First-principles data

Formula & Symmetry & System & Method & Remark & Atomic volume [Å^3/atom] & lab value \\
\hline
DyCsS₂ & R-3m, rhombohedral & - & PBEsol & - & 27.9 & - \\
TaCaO₂ & C2/m, monoclinic & - & r2SCAN & - & 11.8 & - \\
Pd₄Fr₈SbAs₃ & Imm2, orthorhombic & - & PBEsol & - & 37.6 & - \\
Cu₆NiGe & P-6m2, hexagonal & - & MS1 & - & 11.5 & - \\
Rh₁₂V₃Nb & Im-3m, cubic & - & r2SCAN & - & 13.8 & - \\
Au₂Pd₄PtNi & I4/mmm, tetragonal & - & r²SCAN+rVV10 & - & 15.0 & - \\
PtTaSi & Pnma, orthorhombic & -0.75% biaxial strain in the (001) plane & MACE-MPA-0 (machine-learned potential) & - & 15.0 & - \\
Mn₂CoFe₃ & C2/m, monoclinic & - & SevenNet-0 (machine-learned potential) & - & 10.7 & - \\
In₅SbAs₄ & I4/mmm, tetragonal & - & r2SCAN & - & 24.1 & - \\
Zn₁₇Y₂ & R-3m, rhombohedral & - & MACE-MPA-0 (machine-learned potential) & - & 16.0 & volume = 16.07 Å³/atom (diffraction) \\
SnMg₂Cs₄Si & Amm2, orthorhombic & - & HSE06 & - & 45.5 & - \\
InCuAl2O4 & P-6m2 & -2.25% uniaxial strain along [11-20] & PET-MAD-S 1.6 (machine-learned potential) & - & 10.7 & - \\
Ni₂Pd & P-3m1, trigonal & +0.75% biaxial strain in the (0001) plane & PET-OMat-S (machine-learned potential) & - & 12.6 & - \\
Fe2CoGe & F-43m & - & r2SCAN & - & 11.5 & - \\
Ir₃Ru & Pm-3m, cubic & - & WC & - & 14.0 & - \\
InNiAuAg & P3m1, trigonal & - & r2SCAN & - & 17.0 & - \\
BiInCdTe & R3m, rhombohedral & - & r2SCAN & - & 37.0 & - \\
Sn3SiC6 & R3m & - & r²SCAN+rVV10 & - & 13.3 & - \\
MnBa₂TeO₆ & P4/mmm, tetragonal & - & HSE06 & - & 14.0 & MnBa2TeO6 (Fm-3m): volume = 13.84 Å³/atom (100 K, diffraction) \\
AuCuNiSr & Pm, monoclinic & - & r2SCAN & - & 20.9 & - \\
In₅NiY₃ & P-62m, hexagonal & - & PBEsol & - & 22.7 & - \\
1T-vanadium ditelluride & - & +3% biaxial strain in the (0001) plane & LDA & doubtful & 23.4 & unstrained VTe2 (C2/m): volume = 24.47 Å³/atom (diffraction) \\
RhZr₂ & I4/mmm, tetragonal & - & PBEsol & - & 18.7 & - \\
BiLuO₄ & P2₁/c, monoclinic & - & r2SCAN & - & 13.1 & - \\